Computed values

DFT-PBEsol run on CuAu-ordered GaAlAs2, -1.2% biaxial strain in the (110) plane (remark: without LO-TO splitting) finished: highest Γ-point phonon frequency = 371 cm⁻¹
PET-OMAD-S (machine-learned potential) run on Heusler MgNi2In (remark: without LO-TO splitting) finished: highest Γ-point phonon frequency = 288 cm⁻¹
MACE-MPA-0 (machine-learned potential) run on NiAs-type ScTe (space group P63/mmc), +2.4% uniaxial strain along [0001] (remark: without LO-TO splitting) finished: highest Γ-point phonon frequency = 176 cm⁻¹
DFT-PBEsol run on zinc-blende BeTe, at 2 GPa (remark: without LO-TO splitting) finished: highest Γ-point phonon frequency = 492 cm⁻¹; vs observed: BeTe (F-43m): highest zone-centre phonon = 461 cm⁻¹ (film, Raman scattering)
DFT-PBEsol run on Cs2NaYCl6 (space group Fm-3m) (remark: without LO-TO splitting) finished: highest Γ-point phonon frequency = 285 cm⁻¹; vs observed: highest zone-centre phonon = 285 cm⁻¹ (Raman spectroscopy)
PET-OMAD-S (machine-learned potential) run on Ti3AlGe (space group Pm-3m) (remark: without LO-TO splitting) finished: highest Γ-point phonon frequency = 495 cm⁻¹
PBE+D3(BJ) run on rhombohedral cadmium chloride CdCl2 (space group #166), +2.4% uniaxial strain along [11-20], other dimensions held (remark: without LO-TO splitting) finished: highest Γ-point phonon frequency = 219 cm⁻¹
DFT-PBEsol run on matlockite-type SrFBr (space group #129) (remark: without LO-TO splitting) finished: highest Γ-point phonon frequency = 288 cm⁻¹
DFT-PBEsol run on HfNiSi (space group F-43m), at 8 GPa (remark: without LO-TO splitting) finished: highest Γ-point phonon frequency = 335 cm⁻¹
DFT-PBEsol run on tetragonal gallium aluminum arsenide Ga2AlAs3 (space group #119) (remark: without LO-TO splitting) finished: highest Γ-point phonon frequency = 373 cm⁻¹
PET-OMAD-S (machine-learned potential) run on Mo2AsSb (space group P-6m2) (remark: without LO-TO splitting) finished: highest Γ-point phonon frequency = 284 cm⁻¹
DFT-PBEsol run on alpha-Zr (remark: without LO-TO splitting) finished: highest Γ-point phonon frequency = 162 cm⁻¹
DFT-PBEsol run on rhombohedral palladium magnesium fluoride PdMgF6 (space group #148) (remark: without LO-TO splitting) finished: highest Γ-point phonon frequency = 596 cm⁻¹
DFT-PBEsol run on cubic GeO2 (space group #225) (remark: without LO-TO splitting) finished: highest Γ-point phonon frequency = 538 cm⁻¹; vs observed: GeO2 (rutile-type, P42/mnm): highest zone-centre phonon = 873 cm⁻¹ (300 K, micro-Raman spectroscopy)
DFT-PBEsol run on hexagonal mercury zinc sulfide HgZnS2 (space group #186) (remark: without LO-TO splitting) finished: highest Γ-point phonon frequency = 331 cm⁻¹
DFT-PBEsol run on CsCl-type LaHg (space group Pm-3m) (remark: without LO-TO splitting) finished: highest Γ-point phonon frequency = 80 cm⁻¹
DFT-PBEsol run on B2 YZn (remark: without LO-TO splitting) finished: highest Γ-point phonon frequency = 148 cm⁻¹
DFT-PBEsol run on tetragonal cadmium thallium telluride CdTl2Te4 (space group #82) (remark: without LO-TO splitting) finished: highest Γ-point phonon frequency = 152 cm⁻¹
DFT (LDA) run on cubic SrF2 (remark: without LO-TO splitting) finished: highest Γ-point phonon frequency = 301 cm⁻¹; vs observed: highest zone-centre phonon = 383 cm⁻¹ (fluorite, 300 K)
PET-MAD-S 1.6 (machine-learned potential) run on cubic TaNbMo2 intermetallic (space group #225) (remark: without LO-TO splitting) finished: highest Γ-point phonon frequency = 204 cm⁻¹
PET-OMAD-S (machine-learned potential) run on orthorhombic indium gallium aluminum arsenide InGaAlAs3 (space group #44) (remark: without LO-TO splitting) finished: highest Γ-point phonon frequency = 352 cm⁻¹
SevenNet-0 (machine-learned potential) run on trigonal Zr2HfCN2 (space group #164) (remark: without LO-TO splitting) finished: highest Γ-point phonon frequency = 530 cm⁻¹
DFT-PBEsol run on tetragonal In2NSb (space group #115) (remark: without LO-TO splitting) finished: highest Γ-point phonon frequency = 397 cm⁻¹
PET-OMat-S (machine-learned potential) run on YTiGa (space group P4/nmm) (remark: without LO-TO splitting) finished: highest Γ-point phonon frequency = 228 cm⁻¹
DFT-PBEsol run on YGa2 (space group P6/mmm), -0.75% biaxial strain in the (11-20) plane (remark: without LO-TO splitting) finished: highest Γ-point phonon frequency = 280 cm⁻¹
SevenNet-0 (machine-learned potential) run on AgCuSn2 (space group P-3m1) (remark: without LO-TO splitting) finished: highest Γ-point phonon frequency = 170 cm⁻¹
PET-OMat-S+D3(BJ) (machine-learned potential) run on 2H-SnS2 (remark: without LO-TO splitting) finished: highest Γ-point phonon frequency = 337 cm⁻¹; vs observed: highest zone-centre phonon = 339 cm⁻¹ (single crystal, room-temperature far-infrared reflectivity)
DFT-PBEsol run on AlB2-type YSi2 (remark: without LO-TO splitting) finished: highest Γ-point phonon frequency = 418 cm⁻¹
MACE-MPA-0 (machine-learned potential) run on cubic zirconium nitride ZrN (space group #225), on the lattice of ZrC (remark: without LO-TO splitting) finished: highest Γ-point phonon frequency = 351 cm⁻¹
DFT-PBEsol run on vacancy-ordered double perovskite Rb2SnCl6, at 1.5 GPa (remark: without LO-TO splitting) finished: highest Γ-point phonon frequency = 315 cm⁻¹; vs observed: Rb2SnCl6 (Fm-3m): highest zone-centre phonon = 318 cm⁻¹ (at room temperature, by Raman spectroscopy, on small crystals)
PET-OMAD-S (machine-learned potential) run on zinc-blende AlSb, at 4 GPa (remark: without LO-TO splitting) finished: highest Γ-point phonon frequency = 335 cm⁻¹; vs observed: AlSb (F-43m) at ambient pressure: highest zone-centre phonon = 319 cm⁻¹ (infrared reststrahlen reflectivity)
DFT-r2SCAN run on tetragonal NiAgIr2 intermetallic (space group #123) (remark: without LO-TO splitting) finished: highest Γ-point phonon frequency = 234 cm⁻¹